| Formula | Space group | Case | Theory | Volume [Å^3/atom] | observed |
|---|---|---|---|---|---|
| monoclinic Sc$_{2}$In$_{3}$AlN$_{6}$ | Pm, No. 6 | uniaxial strain ∥ [100]: -2% | DFT (PBEsol) | 11.3 | - |
| orthorhombic ordered NiP$_{0.5}$As$_{0.5}$ | Amm2, No. 38 | - | PET-MAD-S 1.6 (machine-learned potential) | 13.2 | - |
| Pt3PdSi2 | Amm2 | - | MACE-MPA-0 (machine-learned potential) | 14.8 | - |
| orthorhombic ordered Hf$_{0.75}$Zr$_{0.25}$O$_{2}$ | Amm2, No. 38 | (100) biaxial strain, ε = +1.6% | PET-OMAD-S+D3(BJ) (machine-learned potential) | 10.9 | - |
| tetragonal FePt$_{2}$Ni | P4/mmm, No. 123 | - | PET-OMat-S (machine-learned potential) | 13.7 | - |
| HfWO4 | Pc | -0.75% biaxial strain in the (100) plane | MACE-MPA-0 (machine-learned potential) | 11.8 | - |
| orthorhombic NiGe | - | - | DFT-LDA | 12.7 | volume 13.40 Å³/atom (diffraction) |
| IrCo3GeSi3 | R3 | at 2.5 GPa | DFT (PBE) | 11.8 | - |
| LiCu4PBi2 | P4/mmm | - | PET-MAD-S 1.6 (machine-learned potential) | 21.1 | - |
| orthorhombic ZrTa$_{3}$Si$_{4}$ | Pmm2, No. 25 | under 12 GPa | DFT-LDA | 14.8 | - |
| orthorhombic CsInOS | Pmm2, No. 25 | - | MACE-MPA-0 (machine-learned potential) | 28.2 | - |
| hexagonal ordered In$_{0.25}$Ga$_{0.25}$Al$_{0.5}$N | P-6m2, No. 187 | under 2 GPa | PBE+D3(BJ)-ATM | 11.5 | - |